Simulation summary

- RbAuSe in Cmcm, +2% biaxial strain in the (001) plane: LDA calculated smallest valence-to-conduction band gap at the same k-point 1.832 eV
- CuNbO3 in P21/c, +1% biaxial strain in the (001) plane: HSE12s E_onset (α = 10 μm⁻¹) 2.472 eV, reflectivity at 589 nm 25.96 %, real refractive index (589 nm) 3.078, extinction coefficient at 589 nm 0.002, real refractive index (193 nm) 2.686, extinction coefficient at 193 nm 1.073
- Hg₂Zn₂SSe₃ in P-42₁m: HSE06 calculated smallest valence-to-conduction band gap at the same k-point 0.967 eV, median energy of optical transitions 5.591 eV
- CH₄N₂O in Pnma: HSE06+BSE E_B of the lowest-lying direct exciton 2.433 eV, energy of the first bright exciton 5.429 eV, refractive index n at 589 nm with electron-hole interaction 1.686
- GaHg₂PtGd₄ in Pmmm: SevenNet-l3i5 (machine-learned potential) volume 25.0 Å³/atom
- TiSrSb₂ in R-3m: PET-OMAD-S (machine-learned potential) min. optical phonon freq. at Γ (imag. as negative) 108.6 cm-1
- Mo₃Ti₄ in C2/m: SevenNet-l3i5 (machine-learned potential) bulk modulus K 165 GPa
- NiCrYBaO₅ in P4mm: LDA (remark: doubtful: it includes the strain energy of another functional's geometry) E_form -2.60 eV/atom
- AlCu₂Ag in Pm: EAM (force field) (remark: without LO-TO splitting) ω_max(Γ) 305 cm-1
- MnMgSe₂ in P-4m2: PBEsol lattice parameter along the a axis 4.166 angstrom, c lattice constant 5.828 angstrom, crystallographic density D_x 3.895 g/cc, mean nearest-neighbour distance 2.528 angstrom, shortest center-to-vertex distance in the Mg coordination polyhedron 2.569 angstrom, longest Mg–X distance (X = first-shell neighbor) 2.569 angstrom
- TaNbO5 in P4/nmm: PBEsol calculated bandgap energy 2.63 eV
- HfAlScMgO₆ in R3: r2SCAN E_form -3.53 eV/atom
- Ni₄Pt₃Co in Imm2, (100) in-plane biaxial strain of +2%: PBEsol DOS near E_F (about ±0.2 eV) 1.317 states/eV per atom, near-E_F spin polarization -61.82 %, highest spin magnetic moment among all atomic sites 1.925 Bohr magnetons, E_strained − E_unstrained 7.838 meV per atom, average in-plane stress (tensile positive) 4.982 GPa
- Co₄Ta₃Ge₄ in Immm: optB86b-vdW DOS near E_F (about ±0.4 eV) 0.597 states/eV per atom
- TaW₃B₄ in Amm2, (100) in-plane biaxial strain of +1%: PBEsol calculated bandgap energy 0.00 eV
- Y2SbO2 in I4/mmm: r2SCAN lattice parameter along the a axis 3.843 angstrom, c lattice constant 13.29 angstrom, crystallographic density D_x 5.611 g/cc, mean nearest-neighbour distance 2.477 angstrom
- VZrPt2S8 in P3m1, at 1.5 GPa: rev-vdW-DF2 DOS near E_F (about ±0.4 eV) 0.314 states/eV per atom, near-E_F spin polarization 57.56 %, highest spin magnetic moment among all atomic sites 1.215 Bohr magnetons
- Zr2SnSSe5 in P3m1: rev-vdW-DF2 E_form -1.08 eV/atom
- PbReF6 in R-3: r2SCAN highest spin magnetic moment among all atomic sites 2.422 Bohr magnetons
- Nb₂TiSi₂ in P4/mbm: PBEsol DOS near E_F (about ±0.2 eV) 0.285 states/eV per atom
- scheelite lutetium niobate: HSE06 calculated bandgap energy 5.50 eV
- In₅ReLa in P4/mmm: LDA DOS near E_F (about ±0.2 eV) 0.519 states/eV per atom
- GaAu₂Sc₃ in P4/mmm: LDA volume 17.9 Å³/atom
- OsBaF₆ in R-3m: LDA (remark: doubtful: it includes the strain energy of another functional's geometry) E_form -2.71 eV/atom
- copper thiochromite in I4₁/amd, (001) in-plane biaxial strain of -2%: PBEsol volume 15.9 Å³/atom; vs measured: unstrained CuCr2S4 (Fd-3m): volume 16.91 Å³/atom (diffraction)
- Ga₈N₂AsP₃Sb₂ in C2: SevenNet-0 (machine-learned potential) volume 20.7 Å³/atom
- Ta₃C in Cmcm: optB86b-vdW (remark: doubtful: it includes the strain energy of another functional's geometry) E_form -0.13 eV/atom
- TiSSe in C2, C2 configuration: r2SCAN E_form -1.15 eV/atom
- PdCoIr₂Si₂ in P3m1: vdW-DF-C09 net magnetic moment μ 0.12 μB per atom
- SrBaH₂Br₄ in P1, P1-type order, 58% pairs of dissimilar atoms: HSE06 calculated bandgap energy 5.75 eV
- TaRuPb₂O₆ in P4/mmm: LDA (VWN) net magnetic moment μ 0.04 μB per atom
- Au₃Mg₄Sb in I4/mmm: BEEF-vdW E_form -0.43 eV/atom